Computed values

GGA-PBE predicts that ordered Rb1.5K0.5SeBr6 [P-4m2] has a cell volume per atom of 35 Å³ per atom.
r²SCAN predicts that a (001) thin film of TiAl2 intermetallic (about 12 Å thick) has a computed band gap of 0.0 eV.
r²SCAN predicts that the neutral Mo vacancy in cubic perovskite MoBaO3 (40-atom cell) (remark: doubtful: the cell's symmetry or starting geometry may have kept it from a lower structure) has a mean outward relaxation of the nearest neighbours around the defect of 0.166 Å and a max. displacement of host atoms of 0.166 Å.
optB86b-vdW predicts that the neutral C vacancy (next to 6 Ta) in TiTaC2 (titanium tantalum carbide) [R-3m] (32-atom cell) has an electronic DOS in a window of about ±0.4 eV centered on the Fermi energy of 0.294 states/eV per atom.
GGA-PBE gives substitutional Cl on the Se site (site 1 of 6) in ordered MoSe1.5Te0.5 [P3m1] (5.56% Cl) a computed widest DOS gap near the Fermi level E_F of 0.495 eV and a computed electronic gap between occupied and empty levels of 0.000 eV. When MoSe1.5Te0.5 (alloy, P63/mmc) is measured, the optical gap is 1.42 eV (1 layer, photoluminescence peak).
LDA gives substitutional Bi on the Ge site (site 2 of 7) in ordered Si0.5Ge0.5 [Cm] (1 in 21) a computed electronic gap between occupied and empty levels of 0.000 eV.
r²SCAN gives hexagonal SnNi3(0001) (6.3 Å film) an E_vac − E_F of 4.8 eV.
LDA predicts that a freestanding sheet of SnPtSe4 (tin platinum selenide) (under -2% of biaxial strain in its plane) has a computed widest DOS gap near the Fermi level E_F of 0.687 eV and a computed electronic gap between occupied and empty levels of 0.687 eV.